Calculated properties

r²SCAN run on hexagonal tantalum heminitride (P-31m, #162) finished: formation energy from the elements = -1.0 eV per atom [experiment: formation enthalpy = -270.7 kJ/mol (298.15 K, combustion bomb calorimetry)]
r²SCAN run on α-dilanthanum trisulfide finished: ρ = 4.91 g cm⁻³, E_compound − E_competing phases = -63 meV per atom, cohesive energy of the solid = 5.86 eV per atom [experiment: density = 4.9 g/cm³ (α, pycnometry); La2S3 (phase not stated): cohesive energy = 683.6 kcal/mol]
r²SCAN run on MnFeH4 (P1) finished: bulk modulus B = 75 GPa
r²SCAN run on strontium gallium tantalate(211) surface (I4/m, #87) (remark: perhaps lowered by a distortion) finished: specific surface energy = 1.3 J/m^2
r²SCAN+rVV10 run on CoTe3 (Pnnm), (103) surface, no spin finished: specific surface energy = 0.5 J/m^2
r²SCAN run on Sc2PtAs (Cmcm, #63) finished: ρ = 7.55 g cm⁻³, E_compound − E_competing phases = 112 meV per atom, cohesive energy of the solid = 5.50 eV per atom, total density of states (TDOS) at EF = 0.56 per eV per atom
r²SCAN, against HSE06's band edges run on CsRbGaAlSe4 (C2, #5), Be_Al center finished: donor energy level below the bottom of the conduction band = 2.60 eV, energy of the defect's acceptor level (E_VBM = 0) = 0.83 eV, distance of the deepest charge transition level from the closer band edge = 0.83 eV
r²SCAN run on RbBa2Sr2BiCu2O8 (P-1, #2) finished: net magnetization = 0.0 μB/atom